DFT results

cubic germanium telluride | DFT-PBEsol | average volume per atom: 25.7 Å³/atom; vs measured: volume = 26.81 Å³/atom (diffraction)
PbHfSr$_2$O$_6$ in C2/m | DFT-PBE | average volume per atom: 14.6 Å³/atom
selenium (Se) in P3$_1$21 | r²SCAN+D3(BJ) (remark: doubtful: it relaxed to a cell whose proportions differ from the given one's by over 8%) | average volume per atom: 27.1 Å³/atom; vs measured: volume = 26.10 Å³/atom (diffraction)
AlCuCoIr in F$\bar{4}$3m | MACE-MPA-0 (machine-learned potential) | average volume per atom: 12.8 Å³/atom